Compound & Space group & Theory & Result & experiment \\
\hline
hexagonal V$_3$Ba$_3$C$_2$O$_{12}$ & P$\bar{6}$2m, #189 & PBE+U & net magnetic moment μ 0.25 μ_B/atom & - \\
zinc-blende GaSb & F$\bar{4}$3m, #216 & DFT (PBEsol) & average volume per atom 28.5 Å^3/atom & - \\
trigonal RePtS$_3$Se & P3m1, #156 & r2SCAN+rVV10 & DOS within ~0.2 eV of E$_F$ 0.717 states/eV per atom; spin polarisation near the Fermi level 16.49 %; largest on-site spin moment 0.670 μ_B & - \\
ZrCuHg2 & F-43m & r2SCAN meta-GGA & average volume per atom 18.7 Å^3/atom & volume = 21.07 Å³/atom (diffraction) \\